DFT results

Q: What does HSE03 give for the (110) chalcopyrite Sb2SnZn surface (6.7-Å-thick slab) (remark: doubtful: the gap is so narrow that the bands may be crossed or inverted)?
A: The calculated lowest direct bandgap is 0.614 eV.
Experimentally, bulk Sb2SnZn (chalcopyrite, I-42d) has a band gap of 0.4 eV (298 K).

Task: estimate the HSEsol result for the (100) facet of sodium zinc phosphide (NaZnP) (P4/nmm) (12.0-Å-thick slab).
Answer: calculated lowest direct bandgap 1.468 eV

Q: What does HSE06@PBE give for a two-dimensional structure of MoSeTe (P-3m1) (2 monolayers)?
A: The calculated lowest direct bandgap is 1.941 eV.

Q: What does DFT-HSE06 give for zircon-type LuVO4 (I41/amd)?
A: The calculated lowest direct bandgap is 4.479 eV.
As measured, it has a band gap of 3.87 eV (luminescence excitation spectra).

Q: What does DFT-PBE give for the (110) GeO4Si surface (C2221) (5.0-Å-thick slab) (remark: doubtful: the cells may differ in a second way, such as a distortion that only some of them made, so their differences needn't come from the stated change)?
A: The calculated lowest direct bandgap is 4.231 eV.

Q: What does HSE06@PBE give for a two-dimensional structure of MoSTe (Cm) (number of layers: 1)?
A: The calculated lowest direct bandgap is 1.751 eV.

Q: What does HSEsol give for a two-dimensional structure of BiSbSeTe2 (R3m) (number of layers: 1)?
A: The calculated lowest direct bandgap is 1.428 eV.

Q: What does PBE0@PBE give for the (11-20) STeZn2 surface (R3m) (6.1-Å-thick slab)?
A: The calculated lowest direct bandgap is 3.490 eV.

Task: estimate the PBE0@PBE result for the (110) facet of zinc oxide (ZnO) (F-43m) (11.3-Å-thick slab).
Answer: calculated lowest direct bandgap 3.439 eV
When bulk ZnO (zinc blende, F-43m) is measured, the band gap is 3.27 eV.

Q: What does DFT-PBEsol give for the (10-10) wurtzite InP surface (3.6-Å-thick slab)?
A: The calculated lowest direct bandgap is 1.746 eV.
Experimentally, InP (P63mc) has a band gap of 1.42 eV (nanostructure, 300 K, photoluminescence).

Task: estimate the HSE06@PBE result for the (11-20) surface of Ga3P2As (P3m1) (3.9 Å film).
Answer: calculated lowest direct bandgap 2.700 eV

Q: What does HSE06@PBE give for the (001) KS2Sb surface (C2/c) (14.8-Å-thick slab)?
A: The calculated lowest direct bandgap is 2.115 eV.
As measured, bulk KS2Sb (C2/c) has a band gap of 1.67 eV (polycrystal, 300 K, database entry flagged as not calculated).

Q: What does DFT (LDA) give for GaIn3SSe3 (Cm)?
A: The calculated lowest direct bandgap is 0.322 eV.

Q: What does HSE03 give for the (11-20) surface of Pb2SnS2Te (P3m1) (6.5 Å film)?
A: The calculated lowest direct bandgap is 0.927 eV.

Task: estimate the DFT-HSE06 result for the (110) chalcopyrite CuSe2Tl surface (4.1-Å-thick slab).
Answer: calculated lowest direct bandgap 0.923 eV

Q: What does DFT-PBEsol give for the (001) GeO4Sn surface (P-421m) (18.3-Å-thick slab) (remark: doubtful: the gap is so narrow that the bands may be crossed or inverted)?
A: The calculated lowest direct bandgap is 0.094 eV.

Q: What does PBE+D4 give for the (110) B1 AlN surface (17.2-Å-thick slab)?
A: The calculated lowest direct bandgap is 1.258 eV.
In experiments on AlN (F-43m), the smallest direct gap is 5.93 eV (film, spectroscopic ellipsometry).

Task: estimate the HSEsol result for the (001) B-O5Ta2 surface (C2/c) (10.7-Å-thick slab).
Answer: calculated lowest direct bandgap 4.356 eV
Experimentally, bulk O5Ta2 (Amm2) has a band gap of 4.0 eV (powder, diffuse reflectance).

Q: What does PBE0@PBE give for the (010) facet of sinoite (N2OSi2) (11.1-Å-thick slab)?
A: The calculated lowest direct bandgap is 5.362 eV.

Q: What does revPBE+D3(BJ) give for the (111) surface of fluorite CdF2 (Fm-3m) (19.0 Å film)?
A: The calculated lowest direct bandgap is 3.406 eV.
Measurements on bulk CdF2 (Fm-3m) find a smallest direct gap of 8.7 eV.

Q: What does PBE+D3(BJ) give for AgKO3Si (C2/c)?
A: The calculated lowest direct bandgap is 1.724 eV.

Q: What does DFT-HSE06 give for Ge2Sc2SeTe4 (Cm)?
A: The calculated lowest direct bandgap is 1.425 eV.

Q: What does DFT-r2SCAN give for anatase O2Ti (I41/amd)?
A: The calculated lowest direct bandgap is 2.905 eV.
As measured, O2Ti (I41/amd) has a smallest direct gap of 3.5 eV (anatase).

Task: estimate the PBE+D3(BJ) result for the (111) surface of ceria (CeO2) (Fm-3m) (6.3 Å film).
Answer: calculated lowest direct bandgap 1.845 eV
In the lab, bulk CeO2 (cubic fluorite, Fm-3m) shows a smallest direct gap of 3.27 eV (powder, UV-vis absorption).

Q: What does DFT (LDA) give for the (110) LaOS surface (Cmce) (5.4-Å-thick slab)?
A: The calculated lowest direct bandgap is 1.958 eV.

Q: What does r²SCAN+D4 give for a two-dimensional structure of indium gallium selenide (InGa3Se4) (P21/m) (2 monolayers)?
A: The calculated lowest direct bandgap is 1.819 eV.

Task: estimate the revPBE result for hafnium zirconium oxide (HfZrO4) (Cmmm).
Answer: calculated lowest direct bandgap 3.669 eV

Q: What does DFT-PBEsol give for the (100) facet of tungsten iridium oxide (WIrO4) (P-421m) (9.2-Å-thick slab)?
A: The calculated lowest direct bandgap is 0.276 eV.

Task: estimate the DFT-PBEsol result for the (001) surface of Mg3Zn2O5 (Immm) (7.5 Å film).
Answer: calculated lowest direct bandgap 0.945 eV

Q: What does HSE06@PBE give for the (100) AsGa2InP2 surface (Imm2) (6.1-Å-thick slab)?
A: The calculated lowest direct bandgap is 1.596 eV.

Q: What does HSE06@PBE give for the (0001) surface of beta-Ge3N4 (P63/m) (6.2 Å film)?
A: The calculated lowest direct bandgap is 2.114 eV.

Task: estimate the DFT-r2SCAN result for GeSiC2 (I-42d).
Answer: calculated lowest direct bandgap 1.857 eV